Calculated properties

r2SCAN meta-GGA run on SnTa4C2P (P-6m2, No. 187) finished: volume = 14.6 Å3/atom
HSE06 hybrid DFT run on Ga2SeTe2 (Cc, No. 9), substitutional phosphorus on the selenium site (P(Se)), 1 in 6 (remark: doubtful: it includes the strain energy of another functional's geometry) finished: substitution energy = 1.82 eV
r2SCAN meta-GGA run on Rh2MgSi (Fm-3m, No. 225), (1 1 0) facet, 6.3 Å film finished: E_vac − E_F = 4.24 eV
r²SCAN+D3(BJ) run on Sb2SeTe2 (P-1, No. 2), neutral antimony self-interstitial (Sb(i)), 30-atom cell, from the pure elements (remark: doubtful: it includes the strain energy of another functional's geometry) finished: ΔE_f = 1.75 eV
DFT (PBEsol) run on Al3CuPd4 (P4/mmm, No. 123), (1 1 0) facet, 10.7 Å film (remark: doubtful) finished: electronic density of states near the Fermi level (within about 0.2 eV) = 0.320 states/eV per atom
r2SCAN meta-GGA run on ordered HgSn0.5Ge0.5As2 (I-4, No. 82) finished: volume = 27.0 Å3/atom
r2SCAN meta-GGA run on ordered ZrIn0.5Al0.5 (I4/mmm, No. 139), (1 0 0) facet, 4.3 Å film finished: E_vac − E_F = 3.68 eV
DFT (PBEsol) run on Ru3GdB2 (P6/mmm, No. 191), substitutional nitrogen on the boron site (N(B)), 1 in 12 finished: electronic density of states near the Fermi level (within about 0.4 eV) = 0.641 states/eV per atom, spin polarization ratio near the Fermi energy = 7.10 %, total spin magnetic moment of the cell = 40.58 μ_B, largest atomic spin magnetic moment = 6.998 μ_B
DFT (PBEsol) run on Li2SnF6 (lithium hexafluorostannate) (P4_2/mnm, No. 136), (0 0 1) facet, 18.4 Å film finished: surface formation energy = 0.24 J/m2
r2SCAN meta-GGA run on Ni3TiGe2 (P6_3/mmc, No. 194), substitutional silicon on the germanium site (Si(Ge)), 1 in 12 finished: substitution energy = -0.60 eV
PET-OMAD-S (machine-learned potential) run on AlGaPdRu (Pmmm, No. 47), neutral palladium vacancy (V(Pd)), 32-atom cell, from the pure elements finished: ΔE_f = 1.56 eV
SCAN+rVV10 run on ZnMg2S2Se (Cmc2_1, No. 36), (1 1 0) facet, 18.0 Å film finished: ionization potential (IP) = 6.65 eV
rVV10 run on VMo3S5Se3 (P3m1, No. 156), neutral molybdenum vacancy (Vac(Mo)) (site 1 of 3), 36-atom cell finished: electronic density of states near the Fermi level (within about 0.4 eV) = 0.338 states/eV per atom, spin polarization ratio near the Fermi energy = -12.85 %, total spin magnetic moment of the cell = 2.538 μ_B, largest atomic spin magnetic moment = 0.770 μ_B
HSE06 hybrid DFT run on BaCuSeF (P4/nmm), (100) surface, 6.2 Å film finished: ionization potential (IP) = 3.84 eV; vs lab value: BaCuSeF (P4/nmm): ionisation energy = 5.17 eV (film, XPS/UPS)
DFT (PBEsol) run on Ga3PtSr3Ge2 (P-62m, No. 189), (10-10) facet, 18.6 Å film finished: surface formation energy = 0.84 J/m2
DFT (PBEsol) run on IrBaP (Cmce, No. 64), (0 0 1) facet, 3.8 Å film finished: calculated minimum direct band gap = 0.807 eV